Computed values

Mg2TaN3 (C2/m) by r²SCAN → ε_inf 7.31, ε_ion 50.5, refraction index 2.70, optical birefringence 0.362, normal-incidence reflectivity from ε_∞ 0.212, electronic contribution to the polarizability 10.1 Å³ per formula unit
CaTi5O11 (Pnma) by r²SCAN → ε_inf 5.25, ε_ion 26.1, refraction index 2.29, optical birefringence 0.061, normal-incidence reflectivity from ε_∞ 0.154, electronic contribution to the polarizability 28.2 Å³ per formula unit
B1 MgS by r²SCAN → ε_inf 4.90, ε_ion 9.62, refraction index 2.21, optical birefringence 0.000, normal-incidence reflectivity from ε_∞ 0.143, electronic contribution to the polarizability 4.75 Å³ per formula unit [experiment: electronic permittivity 5.11 (rock-salt), refractive index 2.271 (at 589 nm, 298 K)]
LiClO4·3H2O (P63mc) by HSE06 → ε_inf 2.22, refraction index 1.49, optical birefringence 0.048, normal-incidence reflectivity from ε_∞ 0.039, electronic contribution to the polarizability 9.00 Å³ per formula unit [experiment: refractive index 1.482 (powder, at 589 nm, in the basal plane, grain immersion in white light)]
CuCd2GaSe4 (I-42m) by r2SCAN and r2SCAN+rVV10 → ε_inf 8.16, ε_ion 3.06, refraction index 2.86, optical birefringence 0.024, normal-incidence reflectivity from ε_∞ 0.232, electronic contribution to the polarizability 33.4 Å³ per formula unit
BaB2O4 (R-3c) by r²SCAN → ε_inf 2.62, ε_ion 4.32, refraction index 1.62, optical birefringence 0.119, normal-incidence reflectivity from ε_∞ 0.056, electronic contribution to the polarizability 8.35 Å³ per formula unit [experiment: refractive index 1.5534 (α, single crystal, at 532 nm, along c), size of the birefringence 0.15 (α, single crystal, at 266 nm)]
MgZnTi2O6 (R3) by HSE06 → ε_inf 4.46, refraction index 2.11, optical birefringence 0.217, normal-incidence reflectivity from ε_∞ 0.128, electronic contribution to the polarizability 13.1 Å³ per formula unit
Sr2YWO6 (C2/m) by r2SCAN+U and HSE06 → ε_inf 4.24, ε_ion 22.0, refraction index 2.06, optical birefringence 0.059, normal-incidence reflectivity from ε_∞ 0.120, electronic contribution to the polarizability 17.4 Å³ per formula unit